Computed values

PET-OMAD-S (machine-learned potential) predicts that Cu3Pt [#225] has a mean atomic volume of 12.4 Å3/atom.

PBEsol+SOC predicts that antiperovskite Ti3InC has a mean atomic volume of 14.8 Å3/atom.

Experimentally, BaF2 (Fm-3m) has a volume of 19.86 Å³/atom (diffraction). r2SCAN gives fluorite-type BaF2 a mean atomic volume of 19.9 Å3/atom.

As measured, Li2Te (Fm-3m) has a volume of 22.93 Å³/atom (diffraction). r2SCAN gives antifluorite Li2Te [#225] a mean atomic volume of 23.2 Å3/atom.

In the lab, unstrained SiS2 (Ibam) shows a volume of 24.65 Å³/atom (diffraction). r2SCAN+rVV10 predicts that orthorhombic SiS2 (uniaxially strained by +3.6% along [100]) has a mean atomic volume of 24.4 Å3/atom.

In experiments on unstrained In (I4/mmm), the volume is 26.02 Å³/atom (diffraction). MACE-MPA-0 (machine-learned potential) predicts that In [I4/mmm] (+2.4% uniaxial strain along [100]) has a mean atomic volume of 27.3 Å3/atom.

In experiments on Cu (Fm-3m) at ambient pressure, the volume is 11.81 Å³/atom (diffraction). EAM (force field) gives Cu (6 GPa) a mean atomic volume of 11.3 Å3/atom.

In experiments on unstrained Li2Se (Fm-3m), the volume is 18.05 Å³/atom (diffraction). PBEsol gives antifluorite Li2Se ((001) biaxial strain, ε = +0.5%) a mean atomic volume of 17.7 Å3/atom.

Measurements on ZnSe (F-43m) at ambient pressure find a volume of 22.55 Å³/atom (diffraction). PBE gives zinc-blende ZnSe [F-43m] (at 3 GPa) a mean atomic volume of 22.5 Å3/atom.

PBEsol gives NaLi2Sb [#225] (2.5 GPa) a mean atomic volume of 18.1 Å3/atom.

PET-OMAD-S (machine-learned potential) gives LaSc3P4 [#221] a mean atomic volume of 20.6 Å3/atom.

When Li2CaGeO4 (I-42m) is measured, the volume is 10.89 Å³/atom (diffraction). RPBE gives Li2CaGeO4 [I-42m] a mean atomic volume of 11.8 Å3/atom.

In experiments on unstrained CaO (Fm-3m), the volume is 13.94 Å³/atom (298 K, diffraction). PBEsol predicts that CaO ((001) biaxial strain, ε = +1.2%) has a mean atomic volume of 13.9 Å3/atom.

LDA gives RuCu [#187] a mean atomic volume of 12.3 Å3/atom.

EAM (force field) predicts that Ni3PtAl4 [Im-3m] has a mean atomic volume of 13.4 Å3/atom.

r2SCAN predicts that BaAlSi [#187] has a mean atomic volume of 27.9 Å3/atom.

Experimentally, ZrMo2 (Fd-3m) has a volume of 18.15 Å³/atom (diffraction). PBE gives C15 ZrMo2 a mean atomic volume of 18.4 Å3/atom.

LDA gives ZrVB2 [P4/mmm] a mean atomic volume of 11.7 Å3/atom.

In the lab, SrSe (Fm-3m) shows a volume of 30.23 Å³/atom (diffraction). MACE-MPA-0 (machine-learned potential) predicts that rock-salt SrSe has a mean atomic volume of 31.2 Å3/atom.

As measured, AlCu (C2/m) has a volume of 14.03 Å³/atom (diffraction). PBE gives AlCu [#187] a mean atomic volume of 13.7 Å3/atom.

Experimentally, unstrained GeTe (Fm-3m) has a volume of 27.16 Å³/atom (diffraction). r2SCAN predicts that rhombohedral GeTe ((0001) biaxial strain, ε = -1.2%) has a mean atomic volume of 27.6 Å3/atom.

In experiments on LiAlSi (F-43m) at ambient pressure, the volume is 17.38 Å³/atom (diffraction). SevenNet-l3i5 (machine-learned potential) predicts that half-Heusler LiAlSi (5 GPa) has a mean atomic volume of 16.3 Å3/atom.

PET-OMat-S (machine-learned potential) predicts that ZnAl [#227] has a mean atomic volume of 16.5 Å3/atom.

As measured, unstrained Ti2Ga (P63/mmc) has a volume of 16.15 Å³/atom (diffraction). LDA predicts that Ti2Ga [#194] ((0001) biaxial strain, ε = -3%) has a mean atomic volume of 14.4 Å3/atom.